Calculations on ordered Si1.25Ge1.75N4 in P1, #1 with revPBE yield an electron band mass of 0.45 mₑ.
With DFT (PBEsol), we obtain for V4CN3 in Pm-3m, #221 (at 7.5 GPa) an a-axis lattice constant of 4.054 Å, a calculated density of 6.424 g cm⁻³ and an average distance from each atom to its closest neighbor of 2.027 Å.
Calculations on corundum-type gallium oxide (-2% biaxial strain in the (0001) plane) with PET-OMat-S (machine-learned potential) yield an elastic strain energy of 10.86 meV atom⁻¹ and a ⟨σ_∥⟩ (tension positive) of -8.635 GPa.
With PBE+D3(BJ), we obtain for ordered Ba0.5Sr0.5FCl in Imma, #74 a reciprocal of the direction-averaged inverse hole effective mass of 1.750 mₑ.
Calculations on ordered WReS1.5Se2.5 in P3m1, #156 with DFT (LDA) yield a calculated band gap E_g of 0.00 eV.
Calculations on W3GeSi5 in Cm (-3% biaxial strain in the (010) plane, other dimensions held) with DFT (PBEsol) yield an elastic strain energy of 51.68 meV atom⁻¹ and a ⟨σ_∥⟩ (tension positive) of -21.85 GPa.
As measured, Zr (hexagonal, P63/mmc) has a density of 6.49 g/cm³. Calculations on face-centered cubic zirconium with DFT (r2SCAN) yield a calculated density of 6.494 g cm⁻³, an average distance from each atom to its closest neighbor of 3.207 Å, an a-axis lattice constant of 4.536 Å and a shortest Zr–X distance (X any atom) of 3.207 Å.
With optB88-vdW, we obtain for TaReSe4 in P-6m2, #187 an atomic volume of 22.1 Å3/atom.
In experiments on GeTe (R3m), the bulk modulus is 36.7 GPa (resonant ultrasound spectroscopy at room temperature). With DFT (PBEsol), we obtain for cubic germanium telluride a K_0 of 56 GPa.
Calculations on BaSr2Sn3O9 in P4/mmm (+1.5% biaxial strain in the (001) plane) with DFT (PBE) (remark: doubtful) yield a reciprocal of the direction-averaged inverse hole effective mass of 1.099 mₑ.
Calculations on ordered Ga0.5Al0.5N in P3m1, #156 (at 2.5 GPa) with DFT (PBEsol) yield an atomic volume of 10.8 Å3/atom.
Calculations on KFeCl4 in P21/c (spins alternating (010) planes) with PBE0 yield a calculated band gap E_g of 4.44 eV.
Calculations on HfZr2WF12 in R-3m, #166 (+1.5% uniaxial strain along [1-100]) with PET-OMat-S (machine-learned potential) yield an atomic volume of 18.7 Å3/atom.
Calculations on In2GaN2As in Imm2, #44 with DFT (r2SCAN) (remark: doubtful) yield an elastic-constant Debye temperature T_D of 365.1 K.
Calculations on ordered Ba0.5Sr0.5ZrO3 in P4/mmm, #123 with DFT (PBEsol) yield an atomic volume of 14.4 Å3/atom.
With HSE06@PBE, we obtain for HfGeSiS6 in P2 a calculated lowest direct bandgap of 2.519 eV.